Computed values

tetragonal Hg4BeSe5 (mercury beryllium selenide) (space group I-4), temperature: 300 | hybrid DFT (HSE06) | HSE06 BTE lattice thermal conductivity κ_L in the best-conducting direction at 300 K 1.09 W/m-K | average isotopically pure lattice thermal conductivity at 300 K (BTE, HSE06) 1.05 W/m-K | proportion of heat-carrying phonon scattering due to 4-phonon interactions at 300 K (Peierls-Boltzmann equation, HSE06 hybrid functional) 30.0 % | phonon mean free path at 50% cumulative lattice thermal conductivity at 300 K (BTE, HSE06) 114.0 nm | a-axis lattice thermal conductivity at 300 K (BTE, HSE06) 1.09 W/m-K | lattice thermal conductivity along the b axis at 300 K from the Boltzmann transport equation with HSE06 1.09 W/m-K
Na3MoO4 (space group Pmn21), temperature: 300 | hybrid DFT (HSE06) (remark: without scattering by spins, k-mesh untested) | HSE06 BTE lattice thermal conductivity κ_L in the best-conducting direction at 300 K 4.04 W/m-K | average isotopically pure lattice thermal conductivity at 300 K (BTE, HSE06) 3.67 W/m-K | a-axis lattice thermal conductivity at 300 K (BTE, HSE06) 4.04 W/m-K | lattice thermal conductivity along the b axis at 300 K from the Boltzmann transport equation with HSE06 2.98 W/m-K | HSE06 κ_ph(300 K) along the crystallographic c axis from the Peierls–Boltzmann equation 3.92 W/m-K
brownmillerite-type C2A | hybrid DFT (HSE06) | HSE06 BTE lattice thermal conductivity κ_L in the best-conducting direction at 300 K 5.62 W/m-K
GaAlN2 (space group P3m1), temperature: 300 | hybrid DFT (HSE06) | HSE06 BTE lattice thermal conductivity κ_L in the best-conducting direction at 300 K 215.16 W/m-K | average isotopically pure lattice thermal conductivity at 300 K (BTE, HSE06) 203.19 W/m-K | proportion of heat-carrying phonon scattering due to 4-phonon interactions at 300 K (Peierls-Boltzmann equation, HSE06 hybrid functional) 3.0 % | phonon mean free path at 50% cumulative lattice thermal conductivity at 300 K (BTE, HSE06) 536.5 nm | a-axis lattice thermal conductivity at 300 K (BTE, HSE06) 215.16 W/m-K | lattice thermal conductivity along the b axis at 300 K from the Boltzmann transport equation with HSE06 215.16 W/m-K
orthorhombic zinc silicon nitride | hybrid DFT (HSE06) | HSE06 BTE lattice thermal conductivity κ_L in the best-conducting direction at 300 K 60.38 W/m-K
Zn2TiON2 (space group Cmc21), temperature: 300 | hybrid DFT (HSE06) | HSE06 BTE lattice thermal conductivity κ_L in the best-conducting direction at 300 K 34.06 W/m-K | average isotopically pure lattice thermal conductivity at 300 K (BTE, HSE06) 29.98 W/m-K | proportion of heat-carrying phonon scattering due to 4-phonon interactions at 300 K (Peierls-Boltzmann equation, HSE06 hybrid functional) 5.5 % | phonon mean free path at 50% cumulative lattice thermal conductivity at 300 K (BTE, HSE06) 206.0 nm | a-axis lattice thermal conductivity at 300 K (BTE, HSE06) 34.06 W/m-K | lattice thermal conductivity along the b axis at 300 K from the Boltzmann transport equation with HSE06 21.64 W/m-K
Ca3N2 (space group R-3c) | hybrid DFT (HSE06) | HSE06 BTE lattice thermal conductivity κ_L in the best-conducting direction at 300 K 8.49 W/m-K | proportion of κ_lat remaining with grain-boundary scattering in 50 nm grains at 300 K (HSE06 hybrid functional) 59.2 %
ZnIn2SnO6 (space group Ibca), temperature: 300 | hybrid DFT (HSE06) | HSE06 BTE lattice thermal conductivity κ_L in the best-conducting direction at 300 K 5.34 W/m-K | average isotopically pure lattice thermal conductivity at 300 K (BTE, HSE06) 5.22 W/m-K | proportion of heat-carrying phonon scattering due to 4-phonon interactions at 300 K (Peierls-Boltzmann equation, HSE06 hybrid functional) 7.3 % | phonon mean free path at 50% cumulative lattice thermal conductivity at 300 K (BTE, HSE06) 59.9 nm | a-axis lattice thermal conductivity at 300 K (BTE, HSE06) 5.10 W/m-K | lattice thermal conductivity along the b axis at 300 K from the Boltzmann transport equation with HSE06 5.19 W/m-K
Cu2ZnGeTeS3 (space group Cm), temperature: 300 | hybrid DFT (HSE06) | HSE06 BTE lattice thermal conductivity κ_L in the best-conducting direction at 300 K 6.55 W/m-K | average isotopically pure lattice thermal conductivity at 300 K (BTE, HSE06) 5.91 W/m-K | proportion of heat-carrying phonon scattering due to 4-phonon interactions at 300 K (Peierls-Boltzmann equation, HSE06 hybrid functional) 14.5 % | phonon mean free path at 50% cumulative lattice thermal conductivity at 300 K (BTE, HSE06) 128.2 nm | a-axis lattice thermal conductivity at 300 K (BTE, HSE06) 6.54 W/m-K | lattice thermal conductivity along the b axis at 300 K from the Boltzmann transport equation with HSE06 5.32 W/m-K
tetragonal BeAl2SiN4 (space group I-42m) | hybrid DFT (HSE06) | HSE06 BTE lattice thermal conductivity κ_L in the best-conducting direction at 300 K 126.62 W/m-K
ZnSiO3 (space group Cmme) | hybrid DFT (HSE06) | HSE06 BTE lattice thermal conductivity κ_L in the best-conducting direction at 300 K 7.62 W/m-K
tetragonal CaPbTe2 (calcium lead telluride) (space group P4/mmm), temperature: 300 | hybrid DFT (HSE06) | HSE06 BTE lattice thermal conductivity κ_L in the best-conducting direction at 300 K 2.42 W/m-K | average isotopically pure lattice thermal conductivity at 300 K (BTE, HSE06) 2.32 W/m-K | proportion of heat-carrying phonon scattering due to 4-phonon interactions at 300 K (Peierls-Boltzmann equation, HSE06 hybrid functional) 20.8 % | phonon mean free path at 50% cumulative lattice thermal conductivity at 300 K (BTE, HSE06) 7.5 nm | a-axis lattice thermal conductivity at 300 K (BTE, HSE06) 2.24 W/m-K | lattice thermal conductivity along the b axis at 300 K from the Boltzmann transport equation with HSE06 2.24 W/m-K
orthorhombic indium titanate (space group Pnma), temperature: 300 | hybrid DFT (HSE06) | HSE06 BTE lattice thermal conductivity κ_L in the best-conducting direction at 300 K 5.70 W/m-K | average isotopically pure lattice thermal conductivity at 300 K (BTE, HSE06) 4.97 W/m-K | proportion of heat-carrying phonon scattering due to 4-phonon interactions at 300 K (Peierls-Boltzmann equation, HSE06 hybrid functional) 6.0 % | phonon mean free path at 50% cumulative lattice thermal conductivity at 300 K (BTE, HSE06) 46.1 nm | a-axis lattice thermal conductivity at 300 K (BTE, HSE06) 5.04 W/m-K | lattice thermal conductivity along the b axis at 300 K from the Boltzmann transport equation with HSE06 5.70 W/m-K
monoclinic lithium metaarsenate (space group C2/c), temperature: 300 | hybrid DFT (HSE06) | HSE06 BTE lattice thermal conductivity κ_L in the best-conducting direction at 300 K 6.47 W/m-K | average isotopically pure lattice thermal conductivity at 300 K (BTE, HSE06) 4.43 W/m-K | proportion of heat-carrying phonon scattering due to 4-phonon interactions at 300 K (Peierls-Boltzmann equation, HSE06 hybrid functional) 19.1 % | phonon mean free path at 50% cumulative lattice thermal conductivity at 300 K (BTE, HSE06) 24.6 nm | a-axis lattice thermal conductivity at 300 K (BTE, HSE06) 3.61 W/m-K | lattice thermal conductivity along the b axis at 300 K from the Boltzmann transport equation with HSE06 3.28 W/m-K
monoclinic Ag2CdGeTe2Se2 (space group C2), temperature: 300 | hybrid DFT (HSE06) | HSE06 BTE lattice thermal conductivity κ_L in the best-conducting direction at 300 K 1.01 W/m-K | average isotopically pure lattice thermal conductivity at 300 K (BTE, HSE06) 0.93 W/m-K | proportion of heat-carrying phonon scattering due to 4-phonon interactions at 300 K (Peierls-Boltzmann equation, HSE06 hybrid functional) 25.4 % | phonon mean free path at 50% cumulative lattice thermal conductivity at 300 K (BTE, HSE06) 46.4 nm | a-axis lattice thermal conductivity at 300 K (BTE, HSE06) 0.83 W/m-K | lattice thermal conductivity along the b axis at 300 K from the Boltzmann transport equation with HSE06 0.96 W/m-K
tetragonal MgHg4Te5 (magnesium mercury telluride) (space group I-4), temperature: 300 | hybrid DFT (HSE06) | HSE06 BTE lattice thermal conductivity κ_L in the best-conducting direction at 300 K 0.99 W/m-K | average isotopically pure lattice thermal conductivity at 300 K (BTE, HSE06) 0.96 W/m-K | proportion of heat-carrying phonon scattering due to 4-phonon interactions at 300 K (Peierls-Boltzmann equation, HSE06 hybrid functional) 31.1 % | phonon mean free path at 50% cumulative lattice thermal conductivity at 300 K (BTE, HSE06) 157.1 nm | a-axis lattice thermal conductivity at 300 K (BTE, HSE06) 0.99 W/m-K | lattice thermal conductivity along the b axis at 300 K from the Boltzmann transport equation with HSE06 0.99 W/m-K
tetragonal MgHgTe2 (magnesium mercury telluride) (space group I-42d), temperature: 300 | hybrid DFT (HSE06) | HSE06 BTE lattice thermal conductivity κ_L in the best-conducting direction at 300 K 1.23 W/m-K | average isotopically pure lattice thermal conductivity at 300 K (BTE, HSE06) 1.24 W/m-K | proportion of heat-carrying phonon scattering due to 4-phonon interactions at 300 K (Peierls-Boltzmann equation, HSE06 hybrid functional) 26.0 % | phonon mean free path at 50% cumulative lattice thermal conductivity at 300 K (BTE, HSE06) 94.0 nm | a-axis lattice thermal conductivity at 300 K (BTE, HSE06) 1.23 W/m-K | lattice thermal conductivity along the b axis at 300 K from the Boltzmann transport equation with HSE06 1.23 W/m-K
monoclinic ScGaO3 (scandium gallium oxide) (space group C2/m), temperature: 300 | hybrid DFT (HSE06) | HSE06 BTE lattice thermal conductivity κ_L in the best-conducting direction at 300 K 32.71 W/m-K | average isotopically pure lattice thermal conductivity at 300 K (BTE, HSE06) 22.60 W/m-K | proportion of heat-carrying phonon scattering due to 4-phonon interactions at 300 K (Peierls-Boltzmann equation, HSE06 hybrid functional) 3.5 % | phonon mean free path at 50% cumulative lattice thermal conductivity at 300 K (BTE, HSE06) 66.7 nm | a-axis lattice thermal conductivity at 300 K (BTE, HSE06) 15.21 W/m-K | lattice thermal conductivity along the b axis at 300 K from the Boltzmann transport equation with HSE06 32.71 W/m-K
orthorhombic ThRu2P2 (thorium ruthenium phosphide) (space group Pnma), temperature: 300 | hybrid DFT (HSE06) | HSE06 BTE lattice thermal conductivity κ_L in the best-conducting direction at 300 K 13.50 W/m-K | average isotopically pure lattice thermal conductivity at 300 K (BTE, HSE06) 11.20 W/m-K | proportion of heat-carrying phonon scattering due to 4-phonon interactions at 300 K (Peierls-Boltzmann equation, HSE06 hybrid functional) 1.6 % | phonon mean free path at 50% cumulative lattice thermal conductivity at 300 K (BTE, HSE06) 100.0 nm | a-axis lattice thermal conductivity at 300 K (BTE, HSE06) 10.57 W/m-K | lattice thermal conductivity along the b axis at 300 K from the Boltzmann transport equation with HSE06 13.50 W/m-K
triclinic sodium orthostannate (space group P-1) | hybrid DFT (HSE06) | HSE06 BTE lattice thermal conductivity κ_L in the best-conducting direction at 300 K 3.02 W/m-K
monoclinic Ca2V3O8 (calcium vanadium oxide) (space group C2/m), temperature: 300 | hybrid DFT (HSE06) (remark: without scattering by spins, k-mesh untested) | HSE06 BTE lattice thermal conductivity κ_L in the best-conducting direction at 300 K 5.72 W/m-K | average isotopically pure lattice thermal conductivity at 300 K (BTE, HSE06) 5.14 W/m-K | a-axis lattice thermal conductivity at 300 K (BTE, HSE06) 4.96 W/m-K | lattice thermal conductivity along the b axis at 300 K from the Boltzmann transport equation with HSE06 4.73 W/m-K | HSE06 κ_ph(300 K) along the crystallographic c axis from the Peierls–Boltzmann equation 5.70 W/m-K
orthorhombic AgCd2GaS4 (silver cadmium gallium sulfide) (space group Pmn21) | hybrid DFT (HSE06) | HSE06 BTE lattice thermal conductivity κ_L in the best-conducting direction at 300 K 2.74 W/m-K
monoclinic CuNbO3 (copper niobium oxide) (space group C2/m) | hybrid DFT (HSE06) | HSE06 BTE lattice thermal conductivity κ_L in the best-conducting direction at 300 K 4.27 W/m-K | κ_L enhancement of the isotopically pure crystal over natural abundance at 300 K in HSE06 0.21 %
thortveitite (Sc2Si2O7) (space group C2/m), temperature: 300 | hybrid DFT (HSE06) | HSE06 BTE lattice thermal conductivity κ_L in the best-conducting direction at 300 K 11.64 W/m-K | average isotopically pure lattice thermal conductivity at 300 K (BTE, HSE06) 10.50 W/m-K | proportion of heat-carrying phonon scattering due to 4-phonon interactions at 300 K (Peierls-Boltzmann equation, HSE06 hybrid functional) 12.0 % | phonon mean free path at 50% cumulative lattice thermal conductivity at 300 K (BTE, HSE06) 43.2 nm | a-axis lattice thermal conductivity at 300 K (BTE, HSE06) 10.25 W/m-K | lattice thermal conductivity along the b axis at 300 K from the Boltzmann transport equation with HSE06 9.64 W/m-K [experiment: thermal conductivity = 9.3 W/(m K) (polycrystal, 295 K, steady-state thermoreflectance)]